Formula, Space group, Case, Theory, Remark, Result, lab value
hexagonal AgLi2P, P6_3/mmc, -, GGA-PBEsol, doubtful: it includes the strain energy of another functional's geometry, formation enthalpy -0.51 eV/atom, -
4H-SiC, -, -, r²SCAN, -, mean atomic volume 10.4 A^3/atom, "SiC (27-layer polytype, R3m): volume = 10.34 Å³/atom (diffraction)"
rhombohedral SiGe, R-3m, -, GFN1-xTB (tight binding), -, elastic stiffness c44 34.12 GPa, -
monoclinic Nb2LiKO6, C2, +2.4% biaxial strain in the (001) plane, r²SCAN, -, distance from Nb to its farthest first-shell neighbor 2.146 angstrom, -
trigonal In2AuCu2, P3m1, -, PET-OMAD-S (machine-learned potential), -, mean atomic volume 17.5 A^3/atom, -
Pb2ZrTiO6, Pmm2, -, rVV10+U, -, Hill shear modulus 33.39 GPa; polycrystalline Young's modulus (Hill) 90.60 GPa; Poisson's ratio ν_H in the Hill approximation 0.356; isotropic aggregate V_P 4.440 km s⁻¹; transverse acoustic velocity v_T in polycrystalline form 2.097 km s⁻¹, "PbZr0.5Ti0.5O3 (alloy): shear modulus = 30 GPa (ceramic, sample possibly porous)"
tetragonal Ge5Sn, I-4m2, -, GGA-PBEsol, -, mean atomic volume 24.8 A^3/atom, -
trigonal Ga3PAs2, P3m1, +0.5% biaxial strain in the (0001) plane, GFN1-xTB (tight binding), -, mean atomic volume 23.6 A^3/atom, -
tetragonal Ru4GeP, P4mm, -, GGA-PBEsol, -, formation enthalpy -0.12 eV/atom, -
Ru2Rh, C2/c, +1.2% uniaxial strain along [001], DFT-LDA, -, mean atomic volume 13.1 A^3/atom, -
M'-TaGdO4, -, -, CHGNet 0.3.0 (machine-learned potential), -, mean atomic volume 13.0 A^3/atom, volume = 12.61 Å³/atom (diffraction)
tetragonal Ni6FeMn, P4/mmm, +1.6% biaxial strain in the (001) plane, PET-OMat-S (machine-learned potential), -, mean atomic volume 11.3 A^3/atom, -
NaBaHfBiO6, P4/nmm, -, GGA-PBE, doubtful, electron effective mass 0.37 m_e, -
tetragonal GeBiSbTe4, I-4m2, -, PET-OMAD-S (machine-learned potential), -, formation enthalpy -0.03 eV/atom, -
Bi2SeTe2, -, sheet, r²SCAN, -, CBM depth below vacuum 4.53 eV, -
wurtzite GaP, -, -, WC, doubtful: it includes the strain energy of another functional's geometry, energy difference ΔE with respect to the zincblende phase 8.38 meV atom⁻¹, -
TiNiAs, Pnma, -, GGA-PBE, -, lattice parameter a 6.239 angstrom; b-axis length 3.730 angstrom; length of lattice vector c 7.156 angstrom, -
rhombohedral VZrSi2, R-3m, -, PET-MAD-S 1.6 (machine-learned potential), doubtful: it relaxed to a cell whose proportions differ from the given one's by over 8%, mean atomic volume 16.8 A^3/atom, -
orthorhombic Al4Ag2NbMo, Pmm2, "-2.4% biaxial strain in the (100) plane, other dimensions held", GGA-PBEsol, -, electronic DOS in a window of about ±0.2 eV centered on the Fermi energy 0.576 states/eV per atom; energy difference ΔE with respect to the unstrained lattice 17.74 meV atom⁻¹; mean biaxial stress (tension positive) -7.691 GPa, -
hexagonal WNbS2Se2, P-6m2, +2% biaxial strain in the (0001) plane, GFN1-xTB (tight binding), -, mean atomic volume 17.9 A^3/atom, -
Ru2Se3Te, P3m1, -, PBE+D3(BJ), -, mean atomic volume 20.6 A^3/atom, -
tetragonal AgTi2, I4/mmm, +1% biaxial strain in the (001) plane, GGA-PBE, -, electronic DOS in a window of about ±0.2 eV centered on the Fermi energy 0.628 states/eV per atom; average v_F 3.579 10⁵ m/s, -
NbGaS2Se2, -, ultrathin sheet, GGA-PBE, -, theoretical band gap 0.16 eV, -
hexagonal B2NP, P-6m2, -, rVV10, -, mean atomic volume 12.8 A^3/atom, -